Calculated properties

La2Pt [R-3m]; r2SCAN meta-GGA; net spin moment: 0.0 μ_B/atom
RuO2F [C2/c]; r2SCAN meta-GGA; cell volume per atom: 12 Å3/atom
Sr<sub>3</sub>SnTeS<sub>7</sub> [P6<sub>3</sub>, no. 173]; r²SCANh; cell volume per atom: 29 Å3/atom
PdPt<sub>3</sub>S<sub>4</sub> [P4<sub>2</sub>/m, no. 84]; r2SCAN meta-GGA; formation energy: -0.5 eV per atom
Zr<sub>5</sub>Cd [P-62m, no. 189]; r2SCAN meta-GGA; cell volume per atom: 23 Å3/atom
K<sub>4</sub>ZnFe<sub>2</sub>GeO<sub>8</sub> [P1, no. 1]; r2SCAN meta-GGA; theoretical density: 3.60 g/cm^3; energy above the convex hull of competing phases: 15 meV/atom; E<sub>coh</sub> per atom: 4.38 eV per atom
Bi<sub>4</sub>GeTe<sub>7</sub> [P-3m1, no. 164]; HSE06 hybrid DFT; calculated E<sub>g</sub> (direct): 1.01 eV; vs experiment: band gap = 0.22 eV (0 K, intrinsic conductivity against temperature)
BaPbBr<sub>4</sub> [P-1, no. 2]; r²SCAN+rVV10; theoretical density: 5.31 g/cm^3; energy above the convex hull of competing phases: 36 meV/atom; E<sub>coh</sub> per atom: 3.65 eV per atom
VWC<sub>2</sub> [P6<sub>3</sub>/mmc, no. 194]; r2SCAN meta-GGA; site magnetic moment (max.): 0.80 μ_B; saturation magnetic polarisation J<sub>s</sub>: 0.30 T; Fermi-level spin polarization magnitude: 89 %; energetic preference for ferromagnetism over the lowest-lying alternative ordering: 13.3 meV per magnetic atom
LiHoS<sub>2</sub> [R-3m, no. 166]; r2SCAN meta-GGA; formation energy: -2.1 eV per atom
PbS [Pm, no. 6]; DFT (PBE); formation energy: -0.4 eV per atom; vs experiment: PbS (galena, Fm-3m): formation enthalpy = -98.3 kJ/mol (298.15 K)
InSb [Pmma, no. 51]; r2SCAN meta-GGA; net spin moment: 0.0 μ_B/atom
BiSb<sub>3</sub>Te<sub>6</sub> [R3m, no. 160]; r²SCAN+rVV10; calculated band gap: 0.4 eV; vs experiment: BiSb3Te6 (alloy, R-3m): band gap = 0.17 eV (FTIR absorption edge)
FeCr<sub>2</sub>Se<sub>5</sub> [Cmcm, no. 63]; DFT (PBEsol); cell volume per atom: 19 Å3/atom
LaGa2Ge2 [I4/mmm]; DFT (PBE); cell volume per atom: 22 Å3/atom
LuCuSn [P63/mmc]; r2SCAN meta-GGA; formation energy: -0.5 eV per atom
MoBe2B [R-3m]; DFT (PBE); B<sub>0</sub>: 206 GPa
Cu<sub>3</sub>MoO<sub>6</sub> [P-1, no. 2]; r2SCAN meta-GGA; formation energy: -1.3 eV per atom
perovskite SrIrO<sub>3</sub> [Pnma, no. 62]; DFT (PBE); formation energy: -1.6 eV per atom
Ba2CuO2Br [R3m]; r²SCAN+rVV10; net spin moment: 0.0 μ_B/atom
U<sub>3</sub>ON<sub>2</sub> [C2/m, no. 12]; r2SCAN meta-GGA; cell volume per atom: 15 Å3/atom
Cs<sub>2</sub>NaAl<sub>3</sub>F<sub>12</sub> [P4<sub>3</sub>32, no. 212]; r²SCAN0; formation energy: -3.7 eV per atom
BaFeH8 [P-4]; r2SCAN meta-GGA; theoretical density: 3.64 g/cm^3; energy above the convex hull of competing phases: 111 meV/atom; E<sub>coh</sub> per atom: 2.67 eV per atom
Cs<sub>3</sub>CuCoO<sub>5</sub> [P-1, no. 2]; r2SCAN meta-GGA; theoretical density: 4.52 g/cm^3; E<sub>coh</sub> per atom: 3.75 eV per atom